Crystal & Symmetry & System & Theory & Work function φ [eV] & experiment \\
\hline
hexagonal Lu (lutetium) & P6$_{3}$/mmc & (11-20) face, 5.2 Å slab & WC & 2.36 & Lu (P63/mmc): work function 3.3 eV (experimental value quoted from Michaelson's 1977 compilation) \\
InSe (indium monoselenide) & - & cadmium substituting for indium in a sheet, 1 out of 16 & vdW-DF-cx & 5.47 & - \\
Pt$_{2}$Ga$_{3}$ & - & thin film exposing the (0001) face, ~10 Å thick & RPBE & 4.05 & - \\
Cu & Fm-3m & (311) surface, 10.7 Å film & DFT-PBE & 4.10 & work function 4.42 eV ((311) face) \\